When IrCoSi4 in R-3m (at 16 GPa) is calculated with SevenNet-l3i5 (machine-learned potential), the volume is 12.8 Å³/atom. When TiCrN2 in P4/mmm, tetragonal (-1% strain applied along the [001] axis) is calculated with PBE, the volume is 9.2 Å³/atom. When tin dioxide in P42/nmc, tetragonal is calculated with LDA (remark: doubtful), the mean electronic relative permittivity is 5.324 and the long-wavelength refractive index (mean over directions) is 2.307. Experiment gives SnO2 (P42/mnm) a refractive index of 1.997 (at 589 nm). Experiment gives SnO2 (rutile, P42/mnm) an electronic permittivity of 4 (directional average). We ran PBEsol on SnTi2MnO6 in R3, rhombohedral and found that its volume is 11.6 Å³/atom. When TeSe in P4/mmm, tetragonal (-1.5% strain applied along the [110] axis) is calculated with PET-OMAD-S (machine-learned potential) (remark: without LO-TO splitting), the top optical phonon is 147 cm-1. When MgHfTa2O8 in P2 is calculated with MACE-MPA-0 (machine-learned potential), the lowest optical phonon at the zone centre (negative if imaginary) is 90.39 cm⁻¹. We ran MACE-MPA-0+D3(BJ) (machine-learned potential) on Cu2InGaO4 in P-3m1 and found that its bulk modulus is 132 GPa. When Ni4PdAuMn2 in Pmmm, orthorhombic is calculated with PBEsol, the volume is 12.3 Å³/atom. We ran PBEsol+SOC on a nanosheet of tungsten disulfide and found that its electron affinity is 3.84 eV. When wurtzite SiGe in P63mc, hexagonal is calculated with PW91, the volume is 22.3 Å³/atom. We ran PET-MAD-S 1.6 (machine-learned potential) on Ga3AsSb2 in Imm2, orthorhombic (lattice fixed to that of In3AsSb2) and found that its shear modulus (Hill average) is 25.99 GPa, its Young's modulus (Hill average) is 56.59 GPa, its Poisson's ratio (Hill average) is 0.089, its longitudinal speed of sound in a polycrystal is 3.587 km/s, its transverse speed of sound in a polycrystal is 2.410 km/s and its elastic Debye temperature is 245.2 K. When manganese tetraboride in Pnnm, orthorhombic (ferromagnetic) is calculated with PBE, the net moment is 0.12 μB/atom. When SiSn in Pmma, orthorhombic is calculated with PBE, the bulk modulus is 53 GPa. We ran HSE06@PBE on In4GaP5 in Imm2 (-1.2% uniaxial strain along [001]) and found that its theoretical band gap is 1.42 eV. In experiments on unstrained Ga0.2In0.8P (alloy, F-43m), the band gap is 1.54 eV (single crystal, 300 K, direct, absorption). We ran PBE on CsLiCrO4 in F-43m (+1.5% biaxial strain in the (111) plane) and found that its energy relative to the unstrained cell is 1.789 meV/atom and its mean in-plane stress, positive in tension is 0.928 GPa. We ran LDA on zinc chloride in P42/nmc, tetragonal and found that its volume is 20.8 Å³/atom. Experiment gives ZnCl2 (P21/c) a volume of 25.33 Å³/atom (diffraction). We ran PET-OMat-S (machine-learned potential) on InGaCu2Se4 in I-4, tetragonal ((001) in-plane biaxial strain of +1.2%) and found that its volume is 24.2 Å³/atom. We ran r2SCAN on PbHfSr2O6 in Fm-3m, cubic (remark: doubtful: it includes the strain energy of another functional's geometry) and found that its energy of formation is -2.79 eV/atom. We ran PBEsol on Hf2GeSiO8 in Cmm2, orthorhombic (+5.4% shear deformation between [001] and [100]) and found that its theoretical band gap is 2.72 eV. When HfZrO4 in P-4m2 is calculated with PBEsol, the static permittivity is 55.3. Experiment gives Hf0.5Zr0.5O2 (alloy, mixed orthorhombic/tetragonal) a static permittivity of 36 (298 K, 10 nm ALD film, oxygen-rich (10 s ozone dose), 1 kHz, zero bias, small-signal capacitance). We ran r2SCAN on NiCd7O8 in Cm, monoclinic and found that its net moment is 0.13 μB/atom. When Sn4Pb2Se3Te3 in P2/m (at 4 GPa) is calculated with r2SCAN, the volume is 28.6 Å³/atom. When SrSbSe2F in P4/nmm, tetragonal ((001) in-plane biaxial strain of +2.4%) is calculated with r²SCAN+D3(BJ), the energy relative to the unstrained cell is 8.145 meV/atom and the mean in-plane stress, positive in tension is 2.655 GPa. When a nanosheet of GeBiInTe4 (ε_biax = +0.5% in plane) is calculated with PBE (remark: doubtful), the ionization energy is 4.98 eV. When NiPtIr2Si4 in Pm, monoclinic is calculated with rSCAN, the density of states within about 0.2 eV of the Fermi level is 0.218 states/eV per atom. When SbInS2Te in Imm2 is calculated with HSE06, the theoretical band gap is 0.61 eV. When lead telluride in P63/mmc, hexagonal is calculated with WC, the energy of formation is -0.22 eV/atom. In experiments on PbTe (Fm-3m), the formation enthalpy is -70.7 kJ/mol (298 K). When GeSiO4 in Imm2 (at 7.5 GPa) is calculated with rigid-ion Morse (force field), the volume is 16.8 Å³/atom. We ran MACE-MPA-0 (machine-learned potential) on Nb2CAl MAX phase in P63/mmc and found that its lowest optical phonon at the zone centre (negative if imaginary) is 72.46 cm⁻¹. When NiIrSr4O8 in Cmmm, orthorhombic is calculated with r2SCAN, the largest spin moment on one atom is 1.730 μB. When MoSeTe in P-6m2, hexagonal is calculated with LDA (remark: doubtful), the hole mass (harmonic mean over directions) is 1.000 m_e. When B1 magnesium selenide ((111) in-plane biaxial strain of +1.2%) is calculated with PBE+D4, the volume is 21.0 Å³/atom.